PBEsol+SOC gives AlB2Mn2 MAB phase a density of states within about 0.2 eV of the Fermi level of 0.544 states/eV per atom, a largest spin moment on one atom of 0.420 μB and a largest orbital moment on one atom, in size of 0.001 μB. Measurements on it find an ordered moment of 0.71 μB (for Mn, at 1.6 K, by neutron diffraction).

DFT-HSE06 predicts that In2GaAlSe4 (space group C2) has a lowest optical phonon at the zone centre (negative if imaginary) of 20.40 cm⁻¹.

DFT-HSE06 predicts that GeMg2O4 (space group Imma) (lattice fixed to that of Mg2SiO4) has a lowest optical phonon at the zone centre (negative if imaginary) of 164.0 cm⁻¹.

BLYP gives TaMoN2 (space group Pmm2) a density of states within about 0.2 eV of the Fermi level of 0.389 states/eV per atom and a mean Fermi velocity of 4.351 10⁵ m/s.

DFT-r2SCAN predicts that La2CuGeAl6 (space group P4mm) has a formation energy of -0.47 eV/atom.

HSE12 gives Al6Pt4RhRu (space group I4/mmm) a density of states within about 0.4 eV of the Fermi level of 0.190 states/eV per atom and a highest zone-centre vibration of the computed cell of 388.0 cm⁻¹.

M05-2X gives Cd5PbTe6 (space group R3) a calculated band gap of 3.31 eV.

r2SCAN+D3(BJ)-ATM gives CaNb2O6 (space group C2/m) a calculated band gap of 4.18 eV.